Computed values

orthorhombic W3TiRh2 (space group Fmm2) | r2SCAN meta-GGA | volume: 16 Å³/atom
NiCuP2 (space group P-3m1) | r2SCAN meta-GGA | volume: 13 Å³/atom
La4Ni3PtZn2 (space group Cm) | r2SCAN meta-GGA | volume: 21 Å³/atom
tetragonal PdAl2Se4 (space group P-42m) | GGA-PBEsol | volume: 23 Å³/atom
low cristobalite (SiO2) | non-SCC DFTB (tight binding) | volume: 14 Å³/atom; vs lab value: volume = 14.27 Å³/atom (296 K, diffraction)
trigonal HfSi2C3 (space group P3m1) | GGA-PBEsol | volume: 12 Å³/atom
monoclinic HfTiSe3S (space group C2) | rVV10 | volume: 24 Å³/atom
Sr3Ca3SnS8 (space group R-3m) | SevenNet-0 (machine-learned potential) | volume: 27 Å³/atom
trigonal SiS2 (space group P3_221) | r2SCAN meta-GGA | volume: 22 Å³/atom; vs lab value: SiS2 (I-42d): volume = 21.34 Å³/atom (diffraction)
trigonal B4N3As (space group P3m1) | GFN1-xTB (tight binding) | volume: 8 Å³/atom
cubic HfMnCuRh (space group F-43m) | DFT-LDA | volume: 14 Å³/atom
RbBiSTe (space group R3m) | DFT-LDA | volume: 32 Å³/atom